When tetragonal CuTiZr2 (P42/mmc) is calculated with PBEsol, the bulk modulus B_0 is 115 GPa.
We ran r2SCAN+D3(BJ) on TiS2 (P63mc) (+1.6% biaxial strain in the (0001) plane) and found that its strain component in the direction normal to (0001) is -0.770 %.
When orthorhombic Nb2Si6Zr (C222) is calculated with PBEsol, the bulk modulus B_0 is 171 GPa.
When monoclinic CaSe7Y4 (Cm) is calculated with revPBE0, the computed E_gap is 2.16 eV.
We ran vdW-DF3-opt2 on rhombohedral Al3CuNbTa (R3m) (under uniaxial strain of +2% in the [1-100] direction) and found that its volume is 15.1 A^3/atom.
When orthorhombic MoN2Ti2V (Imm2) (under uniaxial strain of -3% in the [001] direction) is calculated with PBEsol (remark: without LO-TO splitting), the highest phonon wavenumber at q = 0 (without LO–TO splitting) is 694 1/cm.
When orthorhombic CaGa2SiZn (Imm2) is calculated with PBEsol, the density of states within about 0.2 eV of the Fermi energy is 0.216 states/eV per atom, the directionally averaged bare plasma frequency is 4.765 eV and the direction-averaged ρλ is 20.01 10⁻¹⁶ Ω m².
We ran MEAM (force field) on 33R-SiC (R3m) and found that its volume is 10.4 A^3/atom. In experiments on SiC (P3m1), the volume is 10.34 Å³/atom (diffraction).
We ran r2SCAN on Ag3Cd2BiO6 (C2/m) (-2% biaxial strain in the (010) plane) and found that its volume is 15.4 A^3/atom.
When orthorhombic GaIn2N6Sc3 (Amm2) is calculated with HSE06, the heat of formation is -0.91 eV atom⁻¹.
We ran PBEsol on trigonal CGaHfTa (P-3m1) (under biaxial strain of +1% in the (11-20) plane) and found that its softest optical mode frequency at q = 0 (negative if unstable) is 56.03 1/cm.
We ran HSE06 on Lu3Zr (Pm-3m) and found that its computed E_gap is 0.00 eV.
We ran PBEsol+DMFT on cubic InNb6Sn (Pm-3) (under uniaxial strain of +1% in the [001] direction) and found that its highest long-lived on-site d-electron moment in the paramagnetic (PM) phase is 0.199 Bohr magnetons, its highest instantaneous on-site magnetic moment of the d electrons is 1.755 Bohr magnetons and its quasiparticle mass enhancement factor m*/m_b is 1.143.
When tetragonal B2CoLaNi (I-4m2) is calculated with WC, the heat of formation is -0.46 eV atom⁻¹.
When Zr2PtPdSi2 (P-6m2) is calculated with r2SCAN (remark: doubtful: it relaxed to a cell whose proportions differ from the given one's by over 8%), the heat of formation is -0.95 eV atom⁻¹.
We ran PET-OMAD-S (machine-learned potential) on hexagonal RbS4TlY2 (P-6m2) and found that its bulk modulus B_0 is 47 GPa.
We ran PBEsol on monoclinic Br2Pb3S2 (C2/m) and found that its Θ_D (elastic) is 111.1 K.
We ran HSE06 on rhombohedral ordered Cd0.2Hg0.8Se0.2Te0.8 (R3m) and found that its heat of formation is -0.35 eV atom⁻¹.
When rhombohedral F6MgSn (R-3) is calculated with r2SCAN, the volume is 13.4 A^3/atom.
We ran r2SCAN on ScAuSe2 (P-3m1) and found that its average electron effective mass is 0.43 m_e.
When TiRuGa (Imma) is calculated with PBEsol, the heat of formation is -0.39 eV atom⁻¹.
When cubic InNY3 (Pm-3m) is calculated with r2SCAN+rVV10, the heat of formation is -1.24 eV atom⁻¹.
When Cs4GaBr5 (I4) is calculated with PBEsol, the heat of formation is -1.62 eV atom⁻¹.
We ran r2SCAN on rhombohedral BaCl6MgTl2 (R-3) (cell parameters taken from SrMgTl2Cl6) (remark: without LO-TO splitting) and found that its highest phonon wavenumber at q = 0 (without LO–TO splitting) is 294 1/cm.
We ran OFR2 on rock-salt ZnTe (Fm-3m) and found that its computed E_gap is 0.00 eV. As measured, ZnTe (sphalerite, F-43m) has a band gap of 2.25 eV (at Γ).
We ran r2SCAN on cubic HgTe (F-43m) (ε_biax = +1.5% in the (110) plane, all other strains zero) and found that its total energy per atom referenced to zero strain is 4.370 meV/atom and its avg. in-plane stress (+ = tension) is 1.272 GPa.
We ran PBEsol on hexagonal BaPt (P63/mmc) and found that its volume is 29.3 A^3/atom. As measured, BaPt (P63/mmc) has a volume of 30.01 Å³/atom (293 K, diffraction).
When trigonal Ge9Pb7 (P3m1) (cell parameters taken from Sn7Ge9) is calculated with HISS+SOC, the computed E_gap is 0.00 eV.
We ran LDA on HgCdSTe (R3m) (on the lattice of HgZnSTe) and found that its computed E_gap is 0.00 eV.
When tetragonal ordered TaGe0.5Si1.5 (P4/nmm) is calculated with r2SCAN+D3(BJ)-ATM+SOC, the volume is 14.7 A^3/atom.
We ran HSE06 on rhombohedral Br6CdSi (R-3) and found that its computed direct gap E_g,dir is 2.204 eV.
When cubic AgNiScSn (F-43m) is calculated with PBEsol, the volume is 16.8 A^3/atom.